Within HSE06, triclinic FeGe(OH)6 [P1, no. 1] is found to have a magnetic moment of 0.1 μB/atom. Within SCAN, hexagonal PbTaSe2 [P-6m2, no. 187] is found to have a magnetic moment of 0.0 μB/atom. layered perovskite Sr2RuO4 [I4/mmm] was studied in HSEsol (remark: in its own antiferromagnetic order), where its magnetic moment equals 0.0 μB/atom. trigonal EuMg2Sb2 [P-3m1, no. 164] was studied in r2SCAN, where its magnetic moment equals 1.4 μB/atom. Experiment gives EuMg2Sb2 (P-3m1) a saturation moment per atom of 1.4 μB (trigonal CaAl2Si2-type, single crystal, in a saturating field, 1.8 K, isothermal magnetization up to 5.5 T). Within r2SCAN+D3, Fe7C3 [Pnma] is found to have a magnetic moment of 1.5 μB/atom. Within RPBE, zircon-type YCrO4 is found to have a magnetic moment of 0.2 μB/atom. Within HSE06, beta-FeB [Pnma, no. 62] is found to have a magnetic moment of 1.4 μB/atom. Experimentally, FeB (Pnma) has a saturation moment per atom of 0.549 μB (powder, magnetometry). Within revPBE+D3, C14 ScMn2 [P63/mmc] (remark: in its own antiferromagnetic order) is found to have a magnetic moment of 0.0 μB/atom.